Task: estimate the SevenNet-0 (machine-learned potential) result for spinel CuNi2S4.
Answer: bulk modulus 110 GPa

Q: What does EAM (force field) give for TiWPtCu (P4mm) (remark: doubtful: it relaxed to a cell whose proportions differ from the given one's by over 8%)?
A: The bulk modulus is 182 GPa.

Q: What does PBEsol give for ordered Sc0.5Al0.5N (P4/mmm)?
A: The bulk modulus is 227 GPa.

Q: What does PBEsol give for Sr2CaGa3Sn3H3 (R3)?
A: The bulk modulus is 45 GPa.

Task: estimate the PBE result for ordered Sc0.25In0.25Al0.5N (P3m1).
Answer: bulk modulus 155 GPa

Task: estimate the PBE+D3(BJ) result for SnMoSe2Te2 (P-6m2).
Answer: bulk modulus 45 GPa

Q: What does PET-MAD-S 1.6 (machine-learned potential) give for ZrMoN2 (zirconium molybdenum nitride) (C2/m)?
A: The bulk modulus is 247 GPa.

Q: What does PET-OMAD-S (machine-learned potential) give for intermetallic Sr3Hf3Al16 (C2/m)?
A: The bulk modulus is 66 GPa.

Q: What does PET-OMAD-S (machine-learned potential) give for Ga2BP3 (P3m1)?
A: The bulk modulus is 98 GPa.

Q: What does LDA give for intermetallic NiCu7 (C2/m)?
A: The bulk modulus is 208 GPa.

Q: What does PET-OMat-S (machine-learned potential) give for TaNbWC3 (tantalum niobium tungsten carbide) (P-62c)?
A: The bulk modulus is 286 GPa.

Q: What does PBEsol give for NbN (Fm-3m)?
A: The bulk modulus is 338 GPa.
When NbN (Fm-3m) is measured, the bulk modulus is 348 GPa.

Task: estimate the MACE-MPA-0 (machine-learned potential) result for CaCd2PSb (P3m1).
Answer: bulk modulus 42 GPa

Q: What does PET-MAD-S 1.6 (machine-learned potential) give for molybdenum diboride (P6/mmm) (with the lattice vectors of VB2)?
A: The bulk modulus is 457 GPa.
Experiment gives MoB2 (P6/mmm) a bulk modulus of 317 GPa (powder, synchrotron XRD in a diamond anvil cell to 32.1 GPa).

Task: estimate the PET-OMat-S (machine-learned potential) result for intermetallic Fe5Pt3Ni2 (P4/mmm).
Answer: bulk modulus 183 GPa

Task: estimate the MACE-MPA-0 (machine-learned potential) result for intermetallic CaPb3 (Pm-3m) (with the lattice vectors of LaPb3).
Answer: bulk modulus 35 GPa

Task: estimate the PET-OMAD-S (machine-learned potential) result for IrPt2Te6 (iridium platinum telluride) (C2/m).
Answer: bulk modulus 65 GPa

Q: What does MACE-MPA-0 (machine-learned potential) give for ordered ZnIn0.5Al1.5O4 (Cm)?
A: The bulk modulus is 177 GPa.

Task: estimate the PET-OMat-S (machine-learned potential) result for Ti4HCl (P2/m).
Answer: bulk modulus 103 GPa

Task: estimate the r2SCAN+rVV10 result for MnH2O2 (P-3m1) (with the lattice vectors of MgH2O2).
Answer: bulk modulus 104 GPa
As measured, MnH2O2 (P-3m1) has a bulk modulus of 41 GPa (powder, neutron diffraction under pressure).

Q: What does MACE-MPA-0 (machine-learned potential) give for Sr2TiRuS6 (strontium titanium ruthenium sulfide) (I4/m)?
A: The bulk modulus is 83 GPa.

Q: What does PBEsol give for yttrium monoaluminate (R32)?
A: The bulk modulus is 182 GPa.
In the lab, YAlO3 (Pnma) shows a bulk modulus of 192 GPa.

Q: What does PET-MAD-S 1.6 (machine-learned potential) give for calcium dihydride (Fm-3m)?
A: The bulk modulus is 43 GPa.

Task: estimate the GFN1-xTB (tight binding) result for TaW2MoS8 (P3m1) (remark: doubtful: it relaxed to a cell whose proportions differ from the given one's by over 8%).
Answer: bulk modulus 60 GPa

Q: What does PBE give for β′-AgZn?
A: The bulk modulus is 89 GPa.

Q: What does PET-MAD-S 1.6 (machine-learned potential) give for Ga4NP3 (R3m)?
A: The bulk modulus is 94 GPa.

Task: estimate the SevenNet-0 (machine-learned potential) result for InScO3 (C2/m).
Answer: bulk modulus 133 GPa

Task: estimate the PBE+D3(BJ) result for WSSe (R3m).
Answer: bulk modulus 62 GPa

Q: What does LDA give for LuB6 (Pm-3m)?
A: The bulk modulus is 188 GPa.

Task: estimate the PET-OMAD-S+D3(BJ) (machine-learned potential) result for InAl5P6 (indium aluminum phosphide) (P3m1).
Answer: bulk modulus 84 GPa

Task: estimate the PET-OMat-S (machine-learned potential) result for ordered Ga0.8Al0.2P0.4Sb0.6 (R3m).
Answer: bulk modulus 53 GPa

Q: What does MACE-MPA-0 (machine-learned potential) give for rock-salt ZrS (Fm-3m)?
A: The bulk modulus is 137 GPa.